First-principles data

With PBEsol, we obtain for Co15AgSn4 [P4/mmm] a mean atomic volume of 12.4 Å^3/atom.
With r2SCAN, we obtain for CuFeNi₆ [P4/mmm] a mean atomic volume of 10.8 Å^3/atom.
With r2SCAN, we obtain for Ni₇Pd₅Sc₂Ti₂ [I4̄2m] a mean atomic volume of 13.4 Å^3/atom.
Calculations on Co₃Mo₃Nb [P6̄m2] (-1.5% [112̄0] uniaxial strain) with r2SCAN yield a mean atomic volume of 13.3 Å^3/atom.
With PBEsol, we obtain for As₂Mg₄P₂Pb [P4/mmm] a mean atomic volume of 24.3 Å^3/atom.
Calculations on ordered Ca₂NCl₀.₅I₀.₅ [R3̄m] with PET-OMat-S+D3(BJ) (machine-learned potential) yield a mean atomic volume of 20.4 Å^3/atom.
With AM05, we obtain for niobium hemicarbide [P3̄m1] ((101̄0)-plane biaxial strain: +2.25%) a mean atomic volume of 14.2 Å^3/atom.
With r2SCAN, we obtain for Ag₃AuZn [C2/c] a mean atomic volume of 16.7 Å^3/atom.
With PBEsol, we obtain for C₂Nb₃ [P4/mbm] a mean atomic volume of 11.8 Å^3/atom.
Calculations on ScFeGe [I4/mmm] (spins alternating (100) planes) with PBEsol yield a mean atomic volume of 15.7 Å^3/atom.
Calculations on Al7N2P5 [I-4m2] with PET-OMat-S (machine-learned potential) yield a mean atomic volume of 17.3 Å^3/atom.
With r2SCAN, we obtain for Mg4TeSeS10 [P-1] a mean atomic volume of 21.2 Å^3/atom.
Calculations on Fe2Pt3Ni2 [Cm] with EAM (force field) yield a mean atomic volume of 12.3 Å^3/atom.
Calculations on Ag₃W₅ [C2/m] with PBEsol yield a mean atomic volume of 16.0 Å^3/atom.
Calculations on InNZr₂ MAX phase (+1% [0001] uniaxial strain) with HISS yield a mean atomic volume of 17.3 Å^3/atom.
With PET-MAD-S 1.6+D3(BJ) (machine-learned potential), we obtain for molybdenum(VI) fluoride [P3̄1m] (at 0.5 gigapascals) a mean atomic volume of 13.2 Å^3/atom. Experimentally, MoF6 (Pnma) at ambient pressure has a volume of 14.16 Å³/atom (diffraction).
With PBEsol, we obtain for CaPdPO6 [P312] a mean atomic volume of 11.3 Å^3/atom.
Calculations on Al₃C₂NTi₉ [P3̄m1] with r2SCAN yield a mean atomic volume of 14.3 Å^3/atom.
With r2SCAN-L, we obtain for ordered HgBeSe₀.₅Te₁.₅ [P3m1] ((101̄0)-plane biaxial strain: +2.4%) a mean atomic volume of 28.4 Å^3/atom.
Calculations on CoLa2MnO6 [R-3] with WC yield a mean atomic volume of 11.4 Å^3/atom.
With GFN1-xTB (tight binding), we obtain for TiMo2S8 [P-3m1] a mean atomic volume of 22.5 Å^3/atom.
Calculations on CsVAs2O7 [C2] with PET-OMat-S (machine-learned potential) yield a mean atomic volume of 20.0 Å^3/atom.
With MACE-MPA-0 (machine-learned potential), we obtain for InPd₃Sb₆Sn₂ [R3̄] a mean atomic volume of 25.2 Å^3/atom.
Calculations on ordered Sn₀.₅Ge₀.₅S₀.₂₅Se₀.₇₅ [I4/mmm] (at 3 gigapascals) with SCAN yield a mean atomic volume of 23.0 Å^3/atom.
Calculations on Cd₃Pt₃Sc₂Zr [Amm2] with HSE12 yield a mean atomic volume of 19.2 Å^3/atom.
With PBEsol, we obtain for BaPb2Ta2O8 [R3m] a mean atomic volume of 16.7 Å^3/atom.
Calculations on CsI₅Mg₂ [C2] with HSE12+SOC yield a mean atomic volume of 48.2 Å^3/atom.
Calculations on AgCd2GaSe4 [Cm] (+2% biaxial strain in the (010) plane) with BLYP yield a mean atomic volume of 30.7 Å^3/atom.
Calculations on Ni₃Pb₄Pt₂ [P3m1] ((0001)-plane biaxial strain: -2.25%) with r2SCAN+SOC yield a mean atomic volume of 18.4 Å^3/atom.
With PBEsol, we obtain for stannite CZGeSe ((100)-plane biaxial strain: -1%) a mean atomic volume of 21.2 Å^3/atom. In the lab, unstrained Cu2ZnGeSe4 (I-42m) shows a volume of 21.73 Å³/atom (diffraction).
With PBEsol, we obtain for La5Cu4Al [P4/mmm] a mean atomic volume of 23.7 Å^3/atom.
With PET-MAD-S 1.6 (machine-learned potential), we obtain for Cr₁₀W [C2/m] ((010)-plane biaxial strain: +1%) a mean atomic volume of 12.1 Å^3/atom.